Computed values

Within vdW-DF-cx, ordered Cd₀.₇₅Zn₀.₂₅Se₀.₂₅Te₀.₇₅ [No. 8] is found to have a calculated lowest direct bandgap of 0.564 eV.

Within DFT-HSE06, Ti₃La₄O₁₂ [No. 148] ((0001) biaxial strain, ε = +1.5%) is found to have a calculated lowest direct bandgap of 4.446 eV. In the lab, unstrained Ti3La4O12 (R-3) shows a band gap of 3.95 eV (powder, diffuse reflectance onset).

Within DSH, ordered Mg₀.₂Cd₀.₂Zn₀.₆Te [No. 160] is found to have a calculated lowest direct bandgap of 2.315 eV.

K2CaIBr3 [Cm] (+3% uniaxial strain along [010]) was studied in DFT-r2SCAN, where its calculated lowest direct bandgap equals 4.332 eV.

Within DFT-HSE06, Be₃HgS₃Se [No. 160] is found to have a calculated lowest direct bandgap of 2.305 eV.

Within PBE0, alpha-Mg₃Sb₂ (uniaxial [0001] strain of +1.5%, laterally clamped) is found to have a calculated lowest direct bandgap of 2.349 eV.

Within DFT-HSE06, rhombohedral LaGaO3 [R-3c] (-1% uniaxial strain along [0001]) is found to have a calculated lowest direct bandgap of 5.576 eV. In experiments on unstrained LaGaO3 (Pnma), the band gap is 4.4 eV.

InLi₂RbBr₅Cl [No. 1] (4 GPa) was studied in DFT-HSE06, where its calculated lowest direct bandgap equals 4.383 eV.